DFT results

Within DFT-r2SCAN, a (100) slab of Ca3Ga2N4 in C2/c is found to have a surface energy γ of 1.11 J/m^2.
Within DFT-r2SCAN, BiScO4 in P2/c is found to have a rigidity modulus of 69 GPa and a tensile modulus of 180 GPa.
Within r2SCAN+DMFT at 1500 K with a fixed double counting, Mn2VGa in Fm-3m (double counting: fixed, bands: r2scan, kelvin: 1500) is found to have a relative change in ρ at one-tenth of the assumed scattering rate of 6 % and an electronic thermal conductivity κe in the paramagnetic state at 1500 K from DMFT of 16.1 W/m-K.
Within r2SCAN+rVV10, Tb3As2S in C2/m is found to have a density of 7.79 g cm⁻³, a formation energy with respect to competing phases of -2 meV/atom and a density of states at the Fermi level of 0.24 per eV per atom.
Within r2SCAN+rVV10, a (100) slab of lead(II) squarate in I4/mcm is found to have an ionisation energy of 5.88 eV.
Fe5Co6Ga in Immm was studied in r2SCAN+DMFT at 600 K with a fixed double counting, paramagnetic, with an assumed rate for phonons, where its ρ_DMFT(600 K) equals 126 μΩ cm and its Seebeck coefficient S at T = 600 K from dynamical mean-field theory equals -9.9 μV/K.
Within DFT-HSE06, Y3Au3Sb4 in I-43d is found to have an enthalpy of formation of -0.95 eV/atom.
CuZn2AlSe4 in I-42m was studied in DFT-r2SCAN, where its enthalpy of formation equals -0.80 eV/atom.
zirconium sulfocarbide MAX phase in P6_3/mmc (wavelength: 633, thickness: 10) was studied in DFT-PBEsol, where its average 400–700 nm optical absorption per particle volume for a small spherical nanoparticle in water equals 19.5 μm² per μm³, its average 700–1350 nm optical absorption per particle volume for a small spherical nanoparticle in water equals 5.6 μm² per μm³ and its mean interband contribution to Im ε between 800 and 2500 nm equals 36.3.
Within r2SCAN with the gap of HSE06, with independent particles, double perovskite Ca2AlNbO6 is found to have a max. principal optical refractive index extrapolated to zero photon energy of 2.03 and an oscillator energy in the single-oscillator model of refractive index dispersion of 9.1 eV.
Sc3CoGe3 in C2/m was studied in DFT-r2SCAN (remark: the magnetic order is undecided), where its maximum on-site magnetic moment equals 0.92 μB, its magnetisation μ0M equals 0.00 T, its absolute value of the spin polarization at EF equals 0.00 % and its E(lowest non-FM order) − E(FM) equals -2 meV per magnetic atom.
Within DFT-PBEsol, InZr3N2 in P63/mmc is found to have a resistivity of a square wire of width 8 nm at 300 K of 125.8 μΩ cm.
Within DFT-HSE06, PS2 in P21 is found to have a calculated direct band gap of 2.37 eV.
Within DFT-r2SCAN, Tc2MnGe in Fm-3m is found to have a magnetic moment of 0.00 Bohr magnetons per atom.
Within r2SCAN+U, Ni11NbO8(BO3)4 in Pmc2_1 is found to have a volume of 9.4 Å3/atom.
rock-salt strontium monotelluride in Fm-3m was studied in Boltzmann equation in r2SCAN+rVV10, where its relative coherence contribution to the lattice thermal conductivity at 300 K (BTE, r2SCAN) equals 0.48 %, its ratio of maximum to minimum directional lattice thermal conductivity at 300 K from the Boltzmann transport equation with the r2SCAN functional equals 1.00, its smallest eigenvalue of the κL tensor at 300 K (r2SCAN-BTE) equals 11.19 W/m-K, its mean relative phonon linewidth at 300 K (BTE, r2SCAN) equals 0.83 % and its average lattice thermal conductivity at 300 K from the Boltzmann transport equation with r2SCAN equals 11.19 W/m-K.
Ni2AlGe3 in P-4m2 was studied in DFT-PBEsol, where its volume equals 14.8 Å3/atom.
Within DFT-r2SCAN, Y3AlN in Pm-3m is found to have a charge-current spin polarization Pj (majority spin positive) of 0.00 %, a smallest principal value of the plasma frequency tensor of 3.21 eV, a free-carrier plasma frequency along the direction where it is highest of 3.21 eV, a ρλ product of 22.4 10⁻¹⁶ Ω m², a best-axis ρλ product of 22.4 10⁻¹⁶ Ω m² and a highest ρλ among the transport axes of 22.4 10⁻¹⁶ Ω m².
LiGeSbTe3 in P3m1 was studied in r2SCAN's bands fitted to HSE06's (with spin-orbit coupling), where its band gap used in the calculation (HSE06 with spin-orbit coupling) equals 0.63 eV.
Within DD-RSH-CAM with spin-orbit coupling, ordered Ga0.5Al0.5N in Pna2_1 is found to have a calculated DD-RSH-CAM direct–fundamental gap difference Eg,dir − Eg of 0.00 eV.
Within Boltzmann equation in PET-MAD, on a structure that the potential relaxed and DFT didn't, zinc gallium oxide in Fd-3m (temperature: 300) is found to have an average lattice thermal conductivity at 300 K from the Boltzmann transport equation with a machine-learned potential of 21.10 W/m-K, a lattice thermal conductivity along the most conductive direction at 300 K from the Boltzmann transport equation with a machine-learned potential of 21.10 W/m-K, a min. principal κL (300 K, BTE, MLIP) of 21.10 W/m-K, a max-to-min anisotropy ratio of the phonon thermal conductivity at 300 K from BTE calculations with a machine-learned force field of 1.00, a mean lattice contribution to the thermal conductivity at 300 K with all elements monoisotopic (Boltzmann equation, machine-learnt potential) of 21.46 W/m-K and an average fractional linewidth Γ/ω at T = 300 K from the phonon BTE with an ML potential of 1.61 %. In the lab, it shows a thermal conductivity of 22.1 W/(m K) (single crystal, 295 K, laser flash diffusivity).
Ta2Cr2C3 in C2/m was studied in DFT-PBEsol, where its bulk modulus equals 269 GPa.
A (110) slab of HgSiN2 in Pna2_1 was studied in DFT-r2SCAN, where its surface energy γ equals 1.25 J/m^2.
Within DFT-r2SCAN, Yb3Pd4Ge4 in Immm (remark: the magnetic order is undecided) is found to have a maximum on-site magnetic moment of 0.34 μB, a magnetisation μ0M of 0.04 T, an absolute value of the spin polarization at EF of 42 % and an E(lowest non-FM order) − E(FM) of 0.0 meV per magnetic atom.